Simulation summary

PET-MAD-S 1.6 (machine-learned potential) predicts that a Mo2W(10-10) slab [P-3m1] (3.8 Å thin film) has a surface energy per unit area of 3.23 J/m². GGA-PBEsol gives ordered NiSi0.5Ge0.5 [Pmc2_1] a lattice constant a of 3.368 Å, a lattice parameter b of 5.661 Å, a unit-cell edge length c of 5.235 Å, a theoretical density of 7.257 g/cm3, an average nearest-neighbor distance of 2.293 Å and a minimum distance between any two atoms of 2.269 Å. PET-OMat-S (machine-learned potential) predicts that the (10-10) surface of hcp Ni [P63/mmc] (4.3 Å film) has a surface energy per unit area of 2.05 J/m². Measurements on Ni (Fm-3m) find a mean surface energy of 2.28 J/m². GGA-PBE predicts that B2 MnNi [Pm-3m] has a lattice constant a of 2.921 Å. As measured, MnNi (Pm-3m) has a = 2.98 Å (diffraction). revPBE predicts that a Cu atom occupying a Ni lattice site in nickel trialuminide (NiAl3) [P-6m2] (dopant: Cu, 25%) has a N(E) within ~0.4 eV of E_F of 0.419 states/eV per atom. PW91 predicts that PdTiSi2 [Pmn2_1] (remark: doubtful: it includes the strain energy of another functional's geometry) has a formation energy per atom of -0.48 eV atom⁻¹. MACE-MPA-0 (machine-learned potential) predicts that ordered W0.5Mo0.5Te2 [Pmn2_1] (remark: doubtful: it includes the strain energy of another functional's geometry) has a formation energy per atom of -0.18 eV atom⁻¹. rev-vdW-DF2 predicts that a neutral P vacancy in LaFe4P12 [Im-3] (34-atom cell) has a N(E) within ~0.4 eV of E_F of 0.245 states/eV per atom.